In the lab, unstrained CrN (phase not stated) shows an ordered moment of 2.4 μB (for Cr, 77 K). We ran GGA-PBE on chromium mononitride (I4/mmm, No. 139) (uniaxial strain ∥ [110]: -2.4%) and found that its maximum spin magnetic moment on a single atom is 2.308 μB, its strain energy per atom is 9.423 meV/atom and its tension-positive uniaxial stress is -14.03 GPa.
We ran PET-OMAD-S (machine-learned potential) on Na2PdC2 (P-3m1) and found that its elastic stiffness constant C44 is 9.78 GPa, its νH is 0.305, its polycrystalline longitudinal elastic wave velocity vl is 4.896 km s⁻¹, its vt (polycrystal) is 2.593 km s⁻¹ and its Debye temperature (elastic) is 329.1 K.
When HfMoN2 (Pmm2) is calculated with GGA-PBE, the mean density of states in a window of roughly ±0.2 eV centred on EF is 0.084 states/eV per atom.
When ω-titanium (-0.8% (112̄0) biaxial strain) is calculated with DFT-LDA (remark: without LO-TO splitting), the highest-frequency Γ mode without LO–TO splitting is 227 cm⁻¹.
We ran GGA-PBE on ordered Mg₀.₇₅Zn₀.₂₅O (P4/mmm, No. 123) (uniaxial strain ∥ [001]: -3.6%) and found that its average volume per atom is 9.6 Å3/atom.
When Ba2CaNb3O9 (Cmmm) (+2% uniaxial strain along [100]) is calculated with GGA-PBE, the theoretical VBM–CBM gap is 0.00 eV.
When Zn₂GaIn₃O₈ (R3̄m, No. 166) (+2.4% (0001) biaxial strain) is calculated with PET-OMat-S (machine-learned potential), the strain energy per atom is 10.90 meV/atom and the avg. in-plane stress (+ = tension) is 5.489 GPa.
When V₃Au₂Zn (I4̄2d, No. 122) is calculated with GGA-PBE, the cell parameter a is 8.164 Å and the c lattice constant is 12.05 Å.
When GeHf₂O₆ (C222, No. 21) is calculated with GGA-PBE (remark: doubtful), the reciprocal of the direction-averaged inverse hole effective mass is 2.783 m0.
We ran PBE0 on PbSiP2 (R3m) (at 4 GPa) and found that its theoretical VBM–CBM gap is 0.63 eV.
We ran MACE-MPA-0 (machine-learned potential) on Hf₃Al₅ (Pmmm, No. 47) and found that its average volume per atom is 17.9 Å3/atom.
When Ga5AlAs6 (P3m1) is calculated with GGA-PBE, the average volume per atom is 23.9 Å3/atom.
When BaSrVO₄ (Pna2₁, No. 33) is calculated with PBE+U, the magnetic moment per atom is 0.14 μB per atom.
We ran SCAN on CaLa₂HfZn₄ (R3̄m, No. 166) (+2% [0001] uniaxial strain, lateral dimensions fixed) and found that its mean density of states in a window of roughly ±0.2 eV centred on EF is 0.936 states/eV per atom.
We ran HSE on Cu₂Al₂SbPCl₂ (C2, No. 5) (+1.6% (100) biaxial strain) and found that its theoretical minimum direct energy gap is 2.340 eV.
When ordered In₀.₇₅Al₀.₂₅Sb (Cm, No. 8) (ordering with Cm symmetry, 38% of pairs unlike) is calculated with r²SCAN, the formation energy from the elements is -0.24 eV/atom.
We ran vdW-DF-C09 on BaPtP (P213) (+3% uniaxial strain along [111]) and found that its mean density of states in a window of roughly ±0.4 eV centred on EF is 0.404 states/eV per atom.
When Ga₅Al₃P₃As₅ (P3m1, No. 156) is calculated with PET-OMAD-S (machine-learned potential) (remark: without LO-TO splitting), the highest-frequency Γ mode without LO–TO splitting is 426 cm⁻¹.
We ran rSCAN on a sheet of GaS (remark: without LO-TO splitting) and found that its highest-frequency Γ mode without LO–TO splitting is 375 cm⁻¹.
We ran DFT-LDA on SnGe3HfSiN8 (Pm) (remark: doubtful: the differences between the cells may be largely numerical noise or rounding) and found that its effective mass of electrons is 0.28 m0.
When ordered Mg₀.₅Zn₀.₅O (P3m1, No. 156) (+1% (0001) biaxial strain) is calculated with GGA-PBE, the ε⊥ (normal to the (0001) plane) is -1.080 %.
We ran r²SCAN+D3(BJ) on InSbSe₃ (R3m, No. 160) (+1.5% equibiaxial strain in (0001), other strain components zero) and found that its effective mass of electrons is 0.22 m0.
As measured, Si0.5Ge0.5 (diamond-type random alloy, Fd-3m) has a highest zone-centre phonon of 490 cm⁻¹ (film, 300 K, Raman scattering). When ordered Si₀.₅Ge₀.₅ (I4̄m2, No. 119) (-0.8% (001) biaxial strain) is calculated with GFN1-xTB (tight binding) (remark: without LO-TO splitting), the highest-frequency Γ mode without LO–TO splitting is 439 cm⁻¹.
We ran GGA-PBEsol on GeAs₂S₂Te₂ (I4̄m2, No. 119) and found that its mean density of states in a window of roughly ±0.2 eV centred on EF is 0.324 states/eV per atom.